First-principles data

## CeCo3B2 [P6/mmm, hexagonal]
rev-vdW-DF2 results
formation energy per atom: -0.51 eV per atom

## Ni3Ti-type TiPd3
r2SCAN+D3 results
formation energy per atom: -0.67 eV per atom
expt.: formation enthalpy -260 kJ/mol (powder, direct synthesis calorimetry)

## cubic Sb2O3
r2SCAN+rVV10 results
formation energy per atom: -1.45 eV per atom
expt.: formation enthalpy -708.8 kJ/mol (cubic, 298 K)

## KBiSe2 [R-3m]
r2SCAN+D3 results
formation energy per atom: -0.94 eV per atom

## CaMg2Bi2 [P-3m1, trigonal]
r2SCAN+rVV10, corrected for spin-orbit coupling results
formation energy per atom: -0.67 eV per atom

## PbVO3Cl [Pnma]
RPBE results
remark: it relaxed far from the starting structure
formation energy per atom: -1.81 eV per atom

## alpha-VIr [Cmmm, orthorhombic]
OFR2 results
formation energy per atom: -0.57 eV per atom

## CsLu7S11 [Cmce, orthorhombic]
rVV10 results
formation energy per atom: -2.07 eV per atom

## AsI3 [R-3, rhombohedral]
r2SCAN+rVV10, corrected for spin-orbit coupling results
formation energy per atom: -0.19 eV per atom
expt.: formation enthalpy -58.2 kJ/mol, or -0.151 eV/atom (D0_5, trigonal, 298 K)

## NaSb [P21/c]
SCAN results
formation energy per atom: -0.39 eV per atom
expt.: formation enthalpy -66.11 kJ/mol (selected value of Hultgren et al.)

## rhombohedral perovskite PrAlO3
vdW-DF2 results
formation energy per atom: -3.56 eV per atom

## RbSn2Br5 [I4/mcm, tetragonal]
DFT-r2SCAN results
formation energy per atom: -1.16 eV per atom